{"compound": "tetragonal intermetallic MgY₃Sn₂", "space_group": "P4/mmm", "method": "DFT-HSE06", "remark": "without LO-TO splitting", "ω_max(Γ) [cm-1]": 231}
{"compound": "tetragonal Co₂Pd₂GeSi", "space_group": "P4mm", "method": "DFT-PBEsol", "remark": "without LO-TO splitting", "ω_max(Γ) [cm-1]": 430}
{"compound": "monoclinic C₅H₅ClIAs", "space_group": "P2₁/m", "method": "r²SCAN+D3(BJ)", "remark": "without LO-TO splitting", "ω_max(Γ) [cm-1]": 3185}
{"compound": "tetragonal intermetallic V₇Cu", "space_group": "I4/mmm", "method": "MACE-MPA-0 (machine-learned potential)", "remark": "without LO-TO splitting", "ω_max(Γ) [cm-1]": 233}
{"compound": "orthorhombic intermetallic CsRbBi₃", "space_group": "Fmmm", "method": "PET-OMAD-S (machine-learned potential)", "remark": "without LO-TO splitting", "ω_max(Γ) [cm-1]": 130}
{"compound": "tetragonal intermetallic Ti₃WRu₃Co", "space_group": "P4mm", "method": "MACE-MPA-0 (machine-learned potential)", "remark": "without LO-TO splitting", "ω_max(Γ) [cm-1]": 321}
{"compound": "orthorhombic Rb₂MgPo₂", "space_group": "Ibam", "method": "PET-MAD-S 1.6 (machine-learned potential)", "remark": "without LO-TO splitting", "ω_max(Γ) [cm-1]": 283}
{"compound": "rhombohedral samarium aluminum hydride (SmAlH₆)", "space_group": "R-3m", "method": "PET-OMat-S (machine-learned potential)", "remark": "without LO-TO splitting", "ω_max(Γ) [cm-1]": 1678}
{"compound": "tetragonal CHN", "space_group": "I4mm", "system": "at 1 GPa", "method": "HSE06+D3", "remark": "without LO-TO splitting", "ω_max(Γ) [cm-1]": 3202}
{"compound": "TaFe2P2", "space_group": "P-3m1", "method": "SevenNet-l3i5 (machine-learned potential)", "remark": "without LO-TO splitting", "ω_max(Γ) [cm-1]": 443}
{"compound": "triclinic C₂₄H₁₈N₆", "space_group": "P-1", "system": "under 1 GPa pressure", "method": "r²SCAN+D3(BJ)", "remark": "without LO-TO splitting", "ω_max(Γ) [cm-1]": 3286}
{"compound": "rhombohedral Al₈NAs₄Sb₃", "space_group": "R3m", "method": "PET-OMat-S (machine-learned potential)", "remark": "without LO-TO splitting", "ω_max(Γ) [cm-1]": 679}
{"compound": "tetragonal intermetallic Ti₃Ir", "space_group": "P4/mmm", "method": "GAM", "remark": "without LO-TO splitting", "ω_max(Γ) [cm-1]": 286}
{"compound": "monoclinic yttrium scandium oxide (YScO₄)", "space_group": "Cm", "method": "DFT-PBEsol", "remark": "without LO-TO splitting", "ω_max(Γ) [cm-1]": 902}
{"compound": "hexagonal intermetallic CrIr₅", "space_group": "P-62m", "method": "PET-OMat-S (machine-learned potential)", "remark": "without LO-TO splitting", "ω_max(Γ) [cm-1]": 231}
{"compound": "tetragonal intermetallic Nb₄MoIr₃", "space_group": "I4/mmm", "method": "DFT-PBEsol", "remark": "without LO-TO splitting", "ω_max(Γ) [cm-1]": 244}
{"compound": "LiInO2", "space_group": "R-3m", "method": "SevenNet-l3i5 (machine-learned potential)", "remark": "without LO-TO splitting", "ω_max(Γ) [cm-1]": 820}
{"compound": "rhombohedral rubidium chloride (RbCl₃)", "space_group": "R-3m", "method": "PBEsol+D3(BJ)", "remark": "without LO-TO splitting", "ω_max(Γ) [cm-1]": 279}
{"compound": "hexagonal intermetallic ZrIrAl", "space_group": "P-62m", "method": "DFT-PBEsol", "remark": "without LO-TO splitting", "ω_max(Γ) [cm-1]": 352}
{"compound": "orthorhombic intermetallic CoCu₃", "space_group": "Cmmm", "method": "DFT-PBEsol", "remark": "without LO-TO splitting", "ω_max(Γ) [cm-1]": 278}
{"compound": "Zr2CuAs2", "space_group": "P63/mmc", "method": "DFT-PBEsol", "remark": "without LO-TO splitting", "ω_max(Γ) [cm-1]": 302}
{"compound": "cubic intermetallic Mg₂Pb", "space_group": "Fm-3m", "method": "DFT (LDA)", "remark": "without LO-TO splitting", "ω_max(Γ) [cm-1]": 205}
{"compound": "tetragonal GeSiO₄", "space_group": "I4₁md", "system": "-3% equibiaxial strain in (001)", "method": "DFT-PBEsol", "remark": "without LO-TO splitting", "ω_max(Γ) [cm-1]": 941}
{"compound": "ZnVPO6", "space_group": "Cm", "method": "MACE-MPA-0 (machine-learned potential)", "remark": "without LO-TO splitting", "ω_max(Γ) [cm-1]": 1119}
{"compound": "cubic lanthanum iron oxide (LaFeO₃)", "space_group": "Pm-3m", "method": "DFT-r2SCAN", "remark": "doubtful; without LO-TO splitting", "ω_max(Γ) [cm-1]": 632, "observed": "LaFeO3 (Pnma): highest zone-centre phonon 641.9 cm⁻¹ (powder, 80 K, Raman)"}
{"compound": "tetragonal intermetallic Zr₂Pd₂InBi", "space_group": "I-42d", "method": "PET-OMAD-S (machine-learned potential)", "remark": "without LO-TO splitting", "ω_max(Γ) [cm-1]": 201}
{"compound": "MgIr2S6", "space_group": "Cmmm", "method": "MACE-MPA-0 (machine-learned potential)", "remark": "without LO-TO splitting", "ω_max(Γ) [cm-1]": 402}
{"compound": "K2CaI4", "space_group": "I4/mmm", "method": "DFT (LDA)", "remark": "without LO-TO splitting", "ω_max(Γ) [cm-1]": 222}
{"compound": "Rb2Cd2AsBi", "space_group": "P4mm", "method": "DFT-PBEsol", "remark": "without LO-TO splitting", "ω_max(Γ) [cm-1]": 152}
{"compound": "rhombohedral intermetallic Y₄Pd₂ZnGa", "space_group": "R-3m", "method": "DFT-PBEsol", "remark": "without LO-TO splitting", "ω_max(Γ) [cm-1]": 169}
{"compound": "tetragonal intermetallic CoAl₅", "space_group": "P4/mmm", "method": "PET-OMat-S (machine-learned potential)", "remark": "without LO-TO splitting", "ω_max(Γ) [cm-1]": 312}
{"compound": "tetragonal Na₂SrSiSe₄", "space_group": "I-42m", "method": "PET-OMat-S (machine-learned potential)", "remark": "without LO-TO splitting", "ω_max(Γ) [cm-1]": 391}